CdFeO2 (P4/mmm), at 4.5 GPa | PBEsol | calculated bandgap 0.00 eV
AsS3Tl3 (#160), +4.5% shear strain between [0001] and [11-20] | B3LYP | calculated bandgap 1.85 eV
NiAs-type MoN (#194), +1.5% biaxial strain in the (0001) plane, other dimensions held | SCAN | calculated bandgap 0.00 eV [expt.: unstrained MoN (P63mc): band gap = 0 eV (a metal, no gap)]
AlGaIn2O6 (#8), -3% biaxial strain in the (100) plane | PBE+D3(BJ) | calculated bandgap 2.29 eV
B1 ClLi, +2% biaxial strain in the (111) plane | HSE06 | calculated bandgap 7.53 eV [expt.: unstrained ClLi (rock-salt, Fm-3m): band gap = 9.5 eV (approximate)]
ClIn2P (#187), at 8 GPa | PBEsol0 | calculated bandgap 0.00 eV
CO2 (#180) | r2SCAN | calculated bandgap 6.72 eV
LiScTe4 (#14), +2.25% shear strain between [010] and [001] | HSE06 | calculated bandgap 0.58 eV